LDA gives Hf4Al2CN (P-3m1) (+1.5% biaxial strain in the (0001) plane, other dimensions held) an electronic DOS in a window of about ±0.2 eV centered on the Fermi energy of 0.354 states/eV per atom, an E(ε) − E(0) of 8.095 meV atom⁻¹ and a direction-averaged in-plane stress σ$_{ip}$ (positive for tension) of 5.403 GPa.
PBEsol gives Cd$_3$Pb$_2$S$_4$Se (Imm2, orthorhombic) (biaxially strained by -0.75% in the (001) plane) an orientationally averaged effective hole mass (harmonic average) of 0.866 m_0, an E(ε) − E(0) of 0.384 meV atom⁻¹ and a direction-averaged in-plane stress σ$_{ip}$ (positive for tension) of -0.224 GPa.
PBE predicts that AuPd2FeGe2 (Pnma) has an E$_{form}$ of -0.2 eV/atom.
In experiments on Mo0.25W0.75S2 (alloy, P63/mmc), the band gap is 2.27 eV (1 layer, 300 K, scanning tunnelling spectroscopy). GW (G0W0 from PBE) predicts that MoS$_8$W$_3$ (Pmm2, orthorhombic) has a computed min. direct gap of 1.890 eV.
When BiS2Tl (R-3m) at ambient pressure is measured, the band gap is 0.4 eV. GLLB-SC predicts that BiS$_2$Tl (R-3m, rhombohedral) (under 0.5 GPa) has a computed min. direct gap of 1.202 eV.
r2SCAN+rVV10 predicts that Se$_3$Sn$_2$Te$_3$Ti (P3m1, trigonal) (remark: doubtful: it includes the strain energy of another functional's geometry) has an E$_{form}$ of -0.5 eV/atom.
r2SCAN predicts that Nb$_2$Ru$_5$Ti$_3$ (P2/m, monoclinic) (uniaxial strain ∥ [100]: +1.6%) has a longest Ti–neighbour distance in the first coordination sphere of 2.717 angstrom and a mean transverse strain ε$_{trans}$ of -0.489 %.
SevenNet-0 (machine-learned potential) gives LuFeAl2O6 (R32) (remark: not the ground state) a mean atomic volume of 10 Å³ per atom.
r2SCAN predicts that SSn$_2$Te (Pm, monoclinic) has an electron effective mass of 0.19 m_0.
r2SCAN gives a nanosheet of BrCrS (in-plane uniaxial ε = +1.2%, ⊥ shortest lattice translation) an electron affinity χ of 5.6 eV.
vdW-DF-cx predicts that GeSi (P6$_3$/mmc, hexagonal) (remark: doubtful: it includes the strain energy of another functional's geometry) has an E$_{form}$ of 0.3 eV/atom.
MACE-MPA-0 (machine-learned potential) predicts that half-Heusler HfCoBi (F-43m) has a lowest zone-centre optic mode frequency (negative when imaginary) of 138.4 cm⁻¹.
PBE gives Co$_2$NiSi$_3$V$_3$ (P3m1, trigonal) (+1.6% strain along the [1-100] axis, no transverse cell relaxation) a magnetic moment of 0.1 μB per atom.
PBEsol predicts that Ge$_3$N$_8$Sn$_3$ (Imm2, orthorhombic) has an electron effective mass of 0.13 m_0.
PBEsol predicts that WMo2N3 (P-6m2) has a unit cell dimension a of 2.848 angstrom, a lattice parameter c of 8.539 angstrom, a ρ of 11.57 g/cm³ and an average distance from each atom to its closest neighbor of 2.156 angstrom.
As measured, BO3V (R-3c) has a volume of 8.64 Å³/atom (diffraction). PBE predicts that calcite-type BO$_3$V has a mean atomic volume of 9 Å³ per atom.
Experiment gives MnZn3 (α) an ordered moment of 2.5 μB (for Mn, neutron diffraction). r2SCAN gives MnZn$_3$ (Pm-3m, cubic) (remark: not the ground state) an electronic DOS in a window of about ±0.2 eV centered on the Fermi energy of 0.477 states/eV per atom, a Fermi-surface average of v$_F$ of 6.816 10⁵ m/s, a spin polarisation in the vicinity of the Fermi level of -44.34 % and a largest local magnetic moment (spin contribution) of 3.596 μB.
PBE predicts that Tl3ScF6 (Fm-3m) has a mean atomic volume of 20 Å³ per atom.
PBEsol gives O$_7$P$_2$Si (P6$_3$/m, hexagonal) (biaxially strained by +1.5% in the (0001) plane) a lowest zone-centre optic mode frequency (negative when imaginary) of 89.85 cm⁻¹.
r2SCAN gives MnNiP (P-62m) (remark: doubtful: it includes the strain energy of another functional's geometry) an E$_{form}$ of -0.6 eV/atom.
r2SCAN predicts that B$_3$C$_3$Nb$_5$Ti (P3m1, trigonal) (under 7.5 GPa) has a mean atomic volume of 11 Å³ per atom.
PBE gives MgO$_6$Zn$_5$ (R3, rhombohedral) (biaxially strained by -2% in the (0001) plane) an electron effective mass of 0.20 m_0.
LDA predicts that a sheet of GeSe has an orientationally averaged effective hole mass (harmonic average) of 0.103 m_0.
In the lab, AlCMn3 (Pm-3m) shows a net moment of 0.72 μB/atom (extrapolated to 0 K, from the saturation magnetisation, on an induction-melted alloy). revPBE predicts that AlCMn$_3$ (Pm-3m, cubic) (uniaxial strain ∥ [110]: -1.6%) has a magnetic moment of 0.8 μB per atom.